Calculated properties

Q: What does DFT (r2SCAN) give for a (001) film of Li2AgSn2 (about 10 Å thick (on the ordered crystal's own axes), with Cd for the outermost Li)?
A: The electron work function is 4.40 eV.

Q: What does DFT (PBEsol) give for a (101)-oriented surface of lanthanum iron silicide (LaFeSi) (P4/nmm) (10.5-Å-thick slab) (remark: doubtful)?
A: The electron work function is 3.93 eV.
Experimentally, LaFeSi (P4/nmm) has a work function of 3.2 eV (powder).